WC run on Ge₃Sn (P3m1) finished: volume = 25.7 Å³/atom
r2SCAN+rVV10 run on WTiAl10 (P312) finished: volume = 15.4 Å³/atom
HSE06 run on theta-MnN (I4/mmm) finished: volume = 9.4 Å³/atom
mBEEF run on HfNbAg (P4/nmm) finished: volume = 18.4 Å³/atom
MACE-MPA-0+D3(BJ) (machine-learned potential) run on K₂Na₂Te₄Ti (C222) finished: volume = 36.8 Å³/atom
HSE06 run on fluorite-type CoSi₂ (Fm3̄m), uniaxially strained by -3% along [111] finished: volume = 12.2 Å³/atom; vs expt.: unstrained CoSi2 (Fm-3m): volume = 12.87 Å³/atom (diffraction)
r²SCAN run on As₃CuHf₂ (P4̄m2) finished: volume = 18.0 Å³/atom
vdW-DF3-opt2 run on B2 AlPd (Pm3̄m) finished: volume = 14.3 Å³/atom
optPBE-vdW run on ClTl (Cmcm) finished: volume = 32.1 Å³/atom; vs expt.: ClTl (Pm-3m): volume = 29.68 Å³/atom (diffraction)
PBEsol run on AgBa₂CuF₂Te₂ (P4̄m2), under 3 GPa pressure finished: volume = 21.8 Å³/atom
MS2 run on Na2OsZnC6N6 (Fm-3m) finished: volume = 18.4 Å³/atom
PBEsol+U+D3(BJ)-ATM run on tetragonal O₃SrTi (I4/mcm) finished: volume = 11.6 Å³/atom; vs expt.: volume = 11.84 Å³/atom (diffraction)
r2SCAN+SOC run on ScCuZn2 (Fm-3m) finished: volume = 14.9 Å³/atom
HSE06 run on SeTi (P6₃/mmc) finished: volume = 16.6 Å³/atom; vs expt.: volume = 17.06 Å³/atom (diffraction)
LDA run on rutile-type IrO₂, uniaxially strained by +2% along [110] finished: volume = 10.6 Å³/atom; vs expt.: unstrained IrO2 (P42/mnm): volume = 10.68 Å³/atom (diffraction)
LDA run on P₂Zn (P6₃/mmc) finished: volume = 15.1 Å³/atom; vs expt.: P2Zn (P41212): volume = 19.99 Å³/atom (diffraction)
r²SCAN run on K₂P₂PbSn (P3m1) finished: volume = 30.5 Å³/atom
HSE06 run on Au₂RuY₃ (P4/mmm) finished: volume = 21.9 Å³/atom
PBEsol run on Cl₂I₂Li₃Na (C2) finished: volume = 27.5 Å³/atom
PBEsol run on Ag₂Au₃ (C2/m), (001) in-plane biaxial strain of -1.2% finished: volume = 16.7 Å³/atom
PBEsol run on PtTi₂V (P4/mmm) finished: volume = 14.8 Å³/atom
PET-OMat-S (machine-learned potential) run on CoPdNi4 (Cmmm), +0.75% biaxial strain in the (001) plane finished: volume = 11.7 Å³/atom
PBEsol run on Au₃NPd (Pm3̄m) finished: volume = 15.2 Å³/atom
LDA run on CuGaTeS (Cc) finished: volume = 21.8 Å³/atom
r2SCAN+rVV10 run on Ge2TiCl8 (C2/m) finished: volume = 25.7 Å³/atom
HSE06 run on S₆SeTeZn₈ (Pm) finished: volume = 21.4 Å³/atom
rVV10 run on Ga2IBr3 (Cm) finished: volume = 34.6 Å³/atom
LDA run on Ba3Lu2S6 (I4/mmm) finished: volume = 27.4 Å³/atom
rVV10 run on Ga₆SSe₅ (P3m1), under 1.5 GPa pressure finished: volume = 24.0 Å³/atom
PET-OMat-S (machine-learned potential) run on Cd₂P₄SiSn (I4̄), (110) in-plane biaxial strain of -1.2% finished: volume = 23.5 Å³/atom
PET-MAD-S 1.6 (machine-learned potential) run on CaLa₂NSn (P4/mmm) finished: volume = 25.5 Å³/atom
MS-B86bl run on V2Rh3 (Immm) finished: volume = 13.6 Å³/atom